Simulation summary

formula & symmetry & case & functional & remark & result & experimental value \\
\hline
2H-SnS2 & P-3m1 & neutral S-on-Sn antisite, under +1% of biaxial strain in the (0001) plane, 27-atom cell & HSE06@PBE & - & calculated largest gap near E$_{F}$ 1.819 eV; calculated gap between the highest occupied and lowest unoccupied levels 1.819 eV & undoped SnS2 (hexagonal, P-3m1): band gap 2.3 eV \\
HgTiN$_{2}$ (mercury titanium nitride) & No. 156 & carbon atom occupying a nitrogen lattice site (4-fold site), 1 of 18 replaced & GGA-PBE & doubtful: the moment doesn't fit the electron count, so bands are partly filled on this k-mesh & calculated largest gap near E$_{F}$ 1.121 eV; calculated gap between the highest occupied and lowest unoccupied levels 0.000 eV & - \\
Hf$_{3}$SSe$_{5}$ & No. 8 & neutral selenium vacancy (site 2 of 5), cell size N$_{atoms}$ = 27 & r²SCAN+D3(BJ) & - & calculated largest gap near E$_{F}$ 1.270 eV; calculated gap between the highest occupied and lowest unoccupied levels 0.000 eV & - \\
Sc3InN4 & R-3m & neutral In vacancy, 32-atom cell & GGA-PBEsol & - & calculated largest gap near E$_{F}$ 0.893 eV; calculated gap between the highest occupied and lowest unoccupied levels 0.000 eV & - \\
CdZnSnO4 & Pmma & neutral Sn interstitial, 28-atom cell & revPBE+D3(BJ) & - & calculated largest gap near E$_{F}$ 1.137 eV; calculated gap between the highest occupied and lowest unoccupied levels 0.000 eV & - \\
GaAl2BN4 & Aem2 & - & MS2 & - & calculated largest gap near E$_{F}$ 3.264 eV; calculated gap between the highest occupied and lowest unoccupied levels 3.264 eV & - \\
CaV$_{2}$O$_{6}$ (calcium vanadium oxide) & No. 12 & - & HSE & - & calculated largest gap near E$_{F}$ 4.317 eV; calculated gap between the highest occupied and lowest unoccupied levels 4.317 eV & - \\
cubic AlN & No. 216 & - & HSE06+D3(BJ)-ATM & - & calculated largest gap near E$_{F}$ 4.552 eV; calculated gap between the highest occupied and lowest unoccupied levels 4.552 eV & band gap 5.34 eV (zincblende) \\
ScInGa$_{2}$O$_{6}$ (scandium indium gallium oxide) & No. 164 & - & HSE03 & - & calculated largest gap near E$_{F}$ 3.572 eV; calculated gap between the highest occupied and lowest unoccupied levels 3.572 eV & - \\
In3GaAl2N6 & P3m1 & neutral N vacancy (next to 4 Al), 36-atom cell & r²SCAN & - & calculated largest gap near E$_{F}$ 0.892 eV; calculated gap between the highest occupied and lowest unoccupied levels 0.000 eV & - \\
HfSnZr2O6S2 & Fmm2 & Ti substituting for Zr, 1 in 4 & GGA-PBEsol & - & calculated largest gap near E$_{F}$ 1.911 eV; calculated gap between the highest occupied and lowest unoccupied levels 1.911 eV & - \\
YScInN$_{3}$ (yttrium scandium indium nitride) & No. 44 & - & GGA-PBE & - & calculated largest gap near E$_{F}$ 1.219 eV; calculated gap between the highest occupied and lowest unoccupied levels 1.219 eV & - \\
ordered Ge$_{0.6}$Si$_{0.4}$ & No. 166 & neutral antisite germanium on the silicon sublattice (next to 4 Ge), cell size N$_{atoms}$ = 30 & r²SCAN & doubtful & calculated largest gap near E$_{F}$ 0.651 eV; calculated gap between the highest occupied and lowest unoccupied levels 0.651 eV & Ge0.6Si0.4 (alloy, amorphous): optical gap 1.53 eV (film, hydrogenated (about 10 at.% H), E04 gap (absorption 10^4 cm-1), photothermal deflection spectroscopy) \\
ordered Cd$_{0.25}$Zn$_{0.75}$O & No. 156 & neutral oxygen vacancy (site 3 of 4), cell size N$_{atoms}$ = 32 & HSE06@PBE & - & calculated largest gap near E$_{F}$ 1.852 eV; calculated gap between the highest occupied and lowest unoccupied levels 1.852 eV & Cd0.25Zn0.75O (alloy, P63mc): band gap 2.46 eV (film, near-band-edge luminescence) \\
SnSi$_{5}$C$_{6}$ & No. 156 & neutral native carbon interstitial, cell size N$_{atoms}$ = 36 & HSE & - & calculated largest gap near E$_{F}$ 1.125 eV; calculated gap between the highest occupied and lowest unoccupied levels 1.125 eV; total magnetization of the cell 2 Bohr magnetons; maximum site-projected spin moment 0.382 Bohr magnetons & - \\
ScInO$_{3}$ (scandium indium oxide) & No. 148 & neutral indium vacancy, cell size N$_{atoms}$ = 40 & AM05 & - & calculated largest gap near E$_{F}$ 2.986 eV; calculated gap between the highest occupied and lowest unoccupied levels 0.192 eV & - \\
BaTiO3 & Amm2 & Cl substituting for O (next to 2 Ti), 8.33% Cl & WC & - & calculated largest gap near E$_{F}$ 1.781 eV; calculated gap between the highest occupied and lowest unoccupied levels 0.000 eV & undoped BaTiO3 (P4mm): band gap 3.2 eV \\
Hf$_{2}$ZrTiO$_{8}$ (hafnium zirconium titanium oxide) & No. 115 & - & GGA-PBE & - & calculated largest gap near E$_{F}$ 2.114 eV; calculated gap between the highest occupied and lowest unoccupied levels 2.114 eV & - \\
In$_{3}$Ga$_{9}$Te$_{2}$SeS$_{9}$ & No. 157 & - & HSEsol & - & calculated largest gap near E$_{F}$ 1.624 eV; calculated gap between the highest occupied and lowest unoccupied levels 1.624 eV & - \\
BiCuSeO & No. 129 & neutral antisite bismuth on the copper sublattice, cell size N$_{atoms}$ = 32 & GGA-PBE & - & calculated largest gap near E$_{F}$ 0.422 eV; calculated gap between the highest occupied and lowest unoccupied levels 0.000 eV & undoped BiCuSeO (ZrCuSiAs type, P4/nmm): band gap 0.8 eV \\
ordered WS$_{1.25}$Se$_{0.75}$ & No. 156 & neutral sulfur vacancy (site 1 of 5), cell size N$_{atoms}$ = 36 & vdW-DF-cx & - & calculated largest gap near E$_{F}$ 0.488 eV; calculated gap between the highest occupied and lowest unoccupied levels 0.488 eV & - \\
Si$_{9}$C$_{8}$As & No. 160 & dopants on mutually distant sites & GGA-PBE & - & calculated largest gap near E$_{F}$ 1.911 eV; calculated gap between the highest occupied and lowest unoccupied levels 0.000 eV & - \\
8H-ZnS & No. 186 & - & optB88-vdW & - & calculated largest gap near E$_{F}$ 2.402 eV; calculated gap between the highest occupied and lowest unoccupied levels 2.402 eV & band gap 3.83 eV (8H) \\
ordered CdS$_{0.5}$Se$_{0.5}$ & No. 156 & neutral native sulfur interstitial, cell size N$_{atoms}$ = 36 & SCAN & - & calculated largest gap near E$_{F}$ 0.987 eV; calculated gap between the highest occupied and lowest unoccupied levels 0.987 eV & - \\
WO$_{3}$ (tungsten oxide) & No. 59 & tantalum atom occupying a tungsten lattice site, (100)-oriented, in-plane biaxial strain of -1%, 1 of 8 sites doped & HSE03 & doubtful: the moment doesn't fit the electron count, so bands are partly filled on this k-mesh & calculated largest gap near E$_{F}$ 1.718 eV; calculated gap between the highest occupied and lowest unoccupied levels 0.000 eV; total magnetization of the cell 0.500 Bohr magnetons; maximum site-projected spin moment 0.085 Bohr magnetons & undoped WO3 (P21/c): band gap 2.7 eV \\
Lu$_{2}$CdS$_{4}$ (lutetium cadmium sulfide) & No. 141 & neutral antisite sulfur on the cadmium sublattice, cell size N$_{atoms}$ = 28 & HSE06@PBE & - & calculated largest gap near E$_{F}$ 1.890 eV; calculated gap between the highest occupied and lowest unoccupied levels 1.890 eV & undoped Lu2CdS4 (Fd-3m): band gap 2.5 eV (powder, 300 K, optical) \\
BiSb$_{3}$Se$_{2}$Te$_{4}$ & - & neutral selenium vacancy (next to 1 Bi and 5 Sb) in a sheet, cell size N$_{atoms}$ = 20 & GGA-PBE & - & calculated largest gap near E$_{F}$ 0.350 eV; calculated gap between the highest occupied and lowest unoccupied levels 0.307 eV & - \\
YSc$_{2}$InN$_{4}$ (yttrium scandium indium nitride) & No. 160 & neutral yttrium vacancy, cell size N$_{atoms}$ = 32 & GGA-PBEsol & - & calculated largest gap near E$_{F}$ 0.994 eV; calculated gap between the highest occupied and lowest unoccupied levels 0.000 eV & - \\
ordered In$_{0.4}$Ga$_{0.6}$P & No. 8 & - & HSE06@PBE & - & calculated largest gap near E$_{F}$ 1.661 eV; calculated gap between the highest occupied and lowest unoccupied levels 1.661 eV & In0.4Ga0.6P (alloy, F-43m): optical gap 1.85 eV (approximate, 3.5-4 nm film made by ion implantation on GaP(111), optical absorption) \\
NaMgF3 & Pnma & - & r²SCAN+D4 & - & calculated largest gap near E$_{F}$ 8.085 eV; calculated gap between the highest occupied and lowest unoccupied levels 8.085 eV & - \\
Mg$_{5}$ZnO$_{6}$ (magnesium zinc oxide) & No. 12 & neutral oxygen vacancy (next to 5 Mg and 1 Zn), cell size N$_{atoms}$ = 24 & GGA-PBE & - & calculated largest gap near E$_{F}$ 2.502 eV; calculated gap between the highest occupied and lowest unoccupied levels 2.502 eV & - \\
In2Ga3AlP6 & P1 & neutral In vacancy (site 1 of 2), 24-atom cell & PBE+D3 & - & calculated largest gap near E$_{F}$ 0.764 eV; calculated gap between the highest occupied and lowest unoccupied levels 0.000 eV & - \\